Task: estimate the DFT-r2SCAN result for Ir3Si [P4/mbm].
Answer: volume 13.7 Å³/atom

Task: estimate the r2SCAN+D4 result for Bi₂Pt₂Ir₃Sb₄ [P3̄m1].
Answer: volume 21.6 Å³/atom

Task: estimate the r2SCAN+rVV10 result for MgSi₄C₄O [P3m1].
Answer: volume 10.2 Å³/atom

Q: What does DFT-r2SCAN give for AlTa₄C₃ MAX phase?
A: The volume is 12.8 Å³/atom.
As measured, it has a volume of 12.64 Å³/atom (293 K, diffraction).

Q: What does HSE06+D3 give for InSeO₅H [P2₁2₁2₁]?
A: The volume is 12.2 Å³/atom.

Task: estimate the DFT-r2SCAN result for Y₄N₃F₃ [I2₁3].
Answer: volume 16.0 Å³/atom

Task: estimate the DFT-r2SCAN result for In₃Pt₂RuLa₃ [P6̄2m].
Answer: volume 23.8 Å³/atom

Task: estimate the DFT-r2SCAN result for Ru₄Ta₅Ba [P4/nmm].
Answer: volume 21.6 Å³/atom

Q: What does DFT-r2SCAN give for Hf₂SbN [P6₃/mmc]?
A: The volume is 16.8 Å³/atom.

Q: What does r2SCAN+rVV10 give for ZnCd₂MgTe₄ [I4̄]?
A: The volume is 32.5 Å³/atom.

Q: What does r2SCAN+rVV10 give for CuLi₂Cs₃Te₃ [P1̄]?
A: The volume is 34.3 Å³/atom.

Q: What does r2SCAN+rVV10 give for ZnHg₃S₄ [P4̄3m]?
A: The volume is 23.9 Å³/atom.

Q: What does DFT-HSE06 give for Cd₂MgCaS₄ [Pc]?
A: The volume is 26.0 Å³/atom.

Task: estimate the r2SCAN+U result for NiMgY₂O₆ [R3̄].
Answer: volume 10.6 Å³/atom

Q: What does DFT-r2SCAN give for Ta₂LaNaO₇ [Imma]?
A: The volume is 13.3 Å³/atom.

Task: estimate the DFT-r2SCAN result for Zr₄Ge₃Si₅ [Amm2].
Answer: volume 17.3 Å³/atom

Q: What does DFT-r2SCAN give for Sc₆Tl₂Sb₃Te₆ [P3̄1m]?
A: The volume is 30.8 Å³/atom.

Q: What does DFT-r2SCAN give for Ti₄MgC₂N₃ [Immm]?
A: The volume is 9.8 Å³/atom.

Task: estimate the r2SCAN+U result for CaFeMoSb₂P₆O₂₄ [R3].
Answer: volume 13.0 Å³/atom

Task: estimate the r2SCAN+rVV10 result for AlLiSi₂N₄ [Pc].
Answer: volume 9.7 Å³/atom

Q: What does DFT-r2SCAN give for YAP (AlYO₃)?
A: The volume is 10.2 Å³/atom.
In the lab, AlYO3 (P63/mmc) shows a volume of 12.34 Å³/atom (diffraction).

Q: What does DFT-r2SCAN give for Sn₄Al₇Mg₄Na₁₅O₃₀ [P1]?
A: The volume is 13.5 Å³/atom.

Task: estimate the DFT-r2SCAN result for CsRbTe2O2F10 [P1].
Answer: volume 17.4 Å³/atom

Q: What does DFT-r2SCAN give for Li₇O₃F [P3̄m1]?
A: The volume is 8.3 Å³/atom.

Q: What does DFT-r2SCAN give for Y3GaS2 [Immm]?
A: The volume is 22.7 Å³/atom.

Q: What does DFT-r2SCAN give for orthorhombic Cr₂B?
A: The volume is 9.4 Å³/atom.
In the lab, Cr2B (I4/mcm) shows a volume of 9.67 Å³/atom (diffraction).

Task: estimate the r2SCAN+rVV10 result for Cs₄AsO₃ [P3̄m1].
Answer: volume 37.2 Å³/atom

Task: estimate the DFT-r2SCAN result for CaZnWO5 [C2/m].
Answer: volume 16.9 Å³/atom

Q: What does DFT-r2SCAN give for Sc3Ti6C8 [P-31m]?
A: The volume is 11.6 Å³/atom.

Q: What does r2SCAN+D4 give for Bi₃Sb₂Se₂ [R3̄m]?
A: The volume is 30.4 Å³/atom.

Q: What does DFT-PBEsol give for CrNb₃₁Ge₁₅B [Cm]?
A: The volume is 16.4 Å³/atom.

Q: What does DFT-r2SCAN give for Ga₂Ni₂Ge [P3̄m1]?
A: The volume is 13.8 Å³/atom.